Computed values

When Ni₂AgSn [Fm3̄m] (+1.2% (110) biaxial strain) is calculated with PET-OMat-S (machine-learned potential), the volume is 14.9 Å³ per atom. We ran rigid-ion Morse (force field) on Ba₂SrTi₃O₉ [Pmm2] (-1% axial strain in the [010] direction) (remark: doubtful) and found that its volume is 12.5 Å³ per atom. When Pb₂TiNbO₆ [P4/mmm] (at 20 GPa) is calculated with SevenNet-0 (machine-learned potential), the volume is 11.9 Å³ per atom. When In₂PN [P3m1] is calculated with PET-OMAD-S+D3(BJ) (machine-learned potential), the volume is 19.7 Å³ per atom. When ZrWTi2C4 [R-3m] (+1.5% biaxial strain in the (0001) plane) is calculated with MACE-MPA-0 (machine-learned potential), the volume is 11.2 Å³ per atom. We ran LDA on Mo₃Zr₂N₅ [R3̄m] and found that its volume is 10.4 Å³ per atom. We ran GGA-PBEsol on NaMg₄Sc [F4̄3m] and found that its volume is 24.7 Å³ per atom. We ran r²SCAN on BaFe2P2O8 [P-1] (+0.8% uniaxial strain along [010]) (remark: doubtful: the cell's symmetry or starting geometry may have kept it from a lower structure) and found that its volume is 12.3 Å³ per atom. We ran GGA-PBEsol on wurtzite beryllium telluride [P6₃mc] (-2.25% (0001) biaxial strain) and found that its volume is 21.2 Å³ per atom. When CoCuSi2 [Pmc21] (+2.25% biaxial strain in the (001) plane) is calculated with GGA-PBEsol, the volume is 12.5 Å³ per atom. We ran CHGNet 0.3.0 (machine-learned potential) on ordered Si₀.₅Ge₀.₅ [Cm] (+2.4% axial strain in the [010] direction) and found that its volume is 22.2 Å³ per atom. When Ca₂ZrPbO₆ [P4/mmm] is calculated with GGA-PBEsol, the volume is 14.4 Å³ per atom. We ran GGA-PBEsol on Ba₂TiPbO₆ [Amm2] and found that its volume is 14.4 Å³ per atom. We ran GGA-PBEsol on delafossite copper indium oxide (-2% (0001) biaxial strain) and found that its volume is 13.3 Å³ per atom. In experiments on unstrained CuInO2 (R-3m), the volume is 13.60 Å³/atom (diffraction). When Mg3ZnO4 [Pmmm] is calculated with MACE-MPA-0 (machine-learned potential), the volume is 9.8 Å³ per atom. When Co₃Cu [I4/mmm] (+0.8% (110) biaxial strain) is calculated with PET-OMat-S (machine-learned potential), the volume is 11.2 Å³ per atom.